WC predicts that SiTiW (#59) (using the WMoSi cell parameters) has a computed band gap of 0.00 eV.

DFT (r2SCAN) predicts that CaSbSn2 (#123) (ε_biax = -3% in the (001) plane) has a strain normal to the (001) plane of 4.922 %.

HSE12 predicts that B4TiY (#191) has an elastic constant C33 of 446.1 GPa, an elastic constant C44 of 226.1 GPa, a Poisson's ratio (Hill average) of 0.106, a longitudinal speed of sound in a polycrystal of 10.30 km/s, a transverse speed of sound in a polycrystal of 6.842 km/s and an elastic Debye temperature of 1034 K.

HISS gives CsKCaBrI3 (Imm2) a mean electron mass of 0.36 electron masses.

DFT (PBEsol) gives AsGaIn5PSb4 (#8) (uniaxial strain ε = +1% along [100]) a volume of 30.9 Å³ per atom.

PET-OMAD-S (machine-learned potential) gives Ag2BeGeS4 (#121) (remark: without LO-TO splitting) a top optical phonon of 550 cm⁻¹.

MS2 predicts that NbScV4 (#216) (remark: doubtful: the average over energy may be far from the value at the Fermi level itself, and can even change the other way) has a density of states within about 0.2 eV of the Fermi level of 2.156 states/eV per atom.

CHGNet 0.3.0 (machine-learned potential) gives YAP (AlO3Y) a volume of 10.5 Å³ per atom. Experiment gives AlO3Y (P63/mmc) a volume of 12.34 Å³/atom (diffraction).

PET-OMAD-S (machine-learned potential) predicts that CdSe2TeZn2 (#156) has a bulk modulus of 51 GPa.

PET-OMAD-S (machine-learned potential) gives TiV2Mo (Fm-3m) a shear modulus (Hill average) of 22.70 GPa, a Young's modulus (Hill average) of 65.13 GPa, an elastic constant C11 of 227.2 GPa, an elastic constant C12 of 136.1 GPa, an elastic constant C44 of 13.67 GPa and a Poisson's ratio (Hill average) of 0.435.

DFT (PBEsol) gives S8SnTiWZr (#2) (remark: without LO-TO splitting) a top optical phonon of 357 cm⁻¹.

DFT (r2SCAN) gives Ba3Cu2Mg2P4 (#164) an energy of formation of -0.99 eV per atom.

hybrid DFT (HSE06) predicts that Ra3S4Sr (#65) has a computed band gap of 3.23 eV.

DFT (r2SCAN) predicts that CuAl3P2S2 (P-4m2) has an energy of formation of -0.85 eV per atom.

SevenNet-0 (machine-learned potential) gives Ba3Mg4O7 (Immm) an energy of formation of -2.20 eV per atom.

PET-OMAD-S (machine-learned potential) predicts that ordered Ba0.25Sr0.75NiSi (#107) has a lowest optical phonon at the zone centre (negative if imaginary) of 81.27 cm⁻¹.

DFT (PBEsol) gives AsRhS (#29) an energy of formation of -0.72 eV per atom.

DFT (r2SCAN) predicts that BaScGeF (P4/nmm) (+2% biaxial strain in the (110) plane, other dimensions held) has a lowest optical phonon at the zone centre (negative if imaginary) of 42.87 cm⁻¹.

hybrid DFT (HSE06) predicts that Sc2RuNi (Fm-3m) has a computed band gap of 0.00 eV.

hybrid DFT (HSE06) predicts that HfSe (#187) (using the TiSe cell parameters) (remark: without LO-TO splitting) has a top optical phonon of 295 cm⁻¹.

rev-vdW-DF2 gives CuZn2WAs4 (I-42m) a density of states within about 0.2 eV of the Fermi level of 0.526 states/eV per atom.

B1WC gives BaSSeSn (#25) a computed band gap of 1.03 eV.

hybrid DFT (HSE06) gives Ni2RuY3 (#123) (using the Y3RuAu2 cell parameters) a computed band gap of 0.00 eV.

hybrid DFT (HSE06) gives cristobalite-type AlPO4 (I-4) (+1.5% uniaxial strain along [100]) a volume of 16.3 Å³ per atom. In experiments on unstrained AlPO4 (P3121), the volume is 12.89 Å³/atom (diffraction).